Simulation summary

## NaAg2Cl3 [I4/mmm]
MS1 results
calculated lowest direct bandgap: 3.034 eV

## Ag2WSe4 [I-42m, No. 121], 2D form, 1-layer-thick film
DFT-HSE06 results
calculated lowest direct bandgap: 2.060 eV
hole effective mass m_h* harmonically averaged over directions: 0.441 m₀

## CdZn3Se3Te [P3m1], (11-20) surface, 10.3 Å film
HISS results
calculated lowest direct bandgap: 2.507 eV

## In3AlO6 [P-6m2], (11-20) surface, 3.4 Å film
HISS results
calculated lowest direct bandgap: 4.054 eV

## (11-20) ordered PbS0.2Te0.8 surface [R-3m, No. 166], slab thickness = 9.0 Å
DFT (LDA) results
calculated lowest direct bandgap: 1.024 eV

## Ge2Sb4STe7 [Pm]
r²SCAN+rVV10 results
calculated lowest direct bandgap: 0.327 eV

## CuBiSeTe [R-3m, No. 166], 2D form, 1-layer-thick film
rev-vdW-DF2 results
calculated lowest direct bandgap: 0.279 eV

## (11-20) LiLuTe2 surface [P-3m1, No. 164], slab thickness = 8.4 Å
DFT-HSE06 results
calculated lowest direct bandgap: 2.505 eV

## ordered InTe0.5Se0.5 [P-3m1, No. 164], 2D form, 1-layer-thick film
TASK results
calculated lowest direct bandgap: 2.225 eV

## (0 1 0) Hg3Zn2SeTe4 surface [Imm2, No. 44], slab thickness = 4.4 Å
DFT-r2SCAN results
calculated lowest direct bandgap: 1.574 eV

## MgGeN2 [I-42d], (110) surface, 6.6 Å film
DFT-HSE06 results
calculated lowest direct bandgap: 3.135 eV
measured: MgGeN2 (Pna21): band gap = 4.28 eV (film, optical transmittance)

## laurionite-type BaHOCl
HSE12 results
calculated lowest direct bandgap: 7.108 eV